Calculations on rhombohedral sodium lanthanum telluride (NaLaTe2) (#166) with r²SCAN+D4 (remark: without LO-TO splitting) yield a highest-frequency Γ mode without LO–TO splitting of 158 cm-1.

Calculations on Hf3TaO (Pm-3m) (+4.5% uniaxial strain along [110], other dimensions held) with HISS+SOC yield a density of states within about 0.2 eV of the Fermi energy of 0.350 states/eV per atom, a strain-induced change in total energy of 35.03 meV per atom and a uniaxial stress σ (positive in tension) of 13.35 GPa.

Calculations on orthorhombic PtCu2Al intermetallic (#25) with DFT (PBEsol) (remark: without LO-TO splitting) yield a highest-frequency Γ mode without LO–TO splitting of 311 cm-1.

Experiment gives BN (3-layer polytype, R3m) at ambient pressure an optical gap of 5.95 eV (8 K, micro-photoluminescence). Calculations on r-BN (#160) (at 1 GPa) with DFT-LDA yield a calculated bandgap energy of 3.85 eV.

With DFT-LDA, we obtain for Mo2SSe2Te (Pm) (-2% biaxial strain in the (001) plane) a strain-induced change in total energy of 11.68 meV per atom and a mean in-plane stress σ∥ (positive = tensile) of -4.710 GPa.

Calculations on orthorhombic magnesium cadmium zinc selenide (MgCd2Zn3Se6) (#25) with DFT (PBEsol) yield a softest optical mode frequency at q = 0 (negative if unstable) of 33.11 cm-1.

With DFT (PBEsol), we obtain for monoclinic Cs2SrSn2Se2S2 (#12) a softest optical mode frequency at q = 0 (negative if unstable) of 24.73 cm-1.

With r2SCAN meta-GGA, we obtain for RbLiSnCl6 (P312) (at 4 GPa) a mean atomic volume of 25.1 Å3/atom.